Calculated properties

Experiment gives unstrained Bi2O2Se (tetragonal anti-ThCr2Si2 type, I4/mmm) an electron mass of 0.17 m_e (single crystal, in the basal plane, Shubnikov-de Haas). At the GGA-PBEsol level, Bi2O2Se in I4/mmm (+1.5% biaxial strain in the (001) plane) (remark: doubtful: the gap is so narrow that the bands may be inverted) shows an electron effective mass of 0.15 electron masses.

At the PW91 level, the calcium lead telluride Ca3PbTe4 in Pm-3m shows an electron effective mass of 0.13 electron masses.

According to PBE+D3, rock-salt LiBr has an electron effective mass of 0.32 electron masses.

According to GGA-PBEsol, the calcium cadmium phosphide CaCd2P2 in P-3m1 (on the lattice of CaZn2P2) has an electron effective mass of 0.42 electron masses.

At the GGA-PBEsol level, cubic antiperovskite Ca3NSb shows an electron effective mass of 0.13 electron masses.

At the r²SCAN level, InAlN2 in R3m (+0.8% biaxial strain in the (0001) plane) shows an electron effective mass of 0.16 electron masses.

According to SCAN, SnSiO4 in I4_1md has an electron effective mass of 0.30 electron masses.

At the PBE+D3(BJ) level, hexagonal La2O2S (+2.4% biaxial strain in the (0001) plane) shows an electron effective mass of 1.03 electron masses.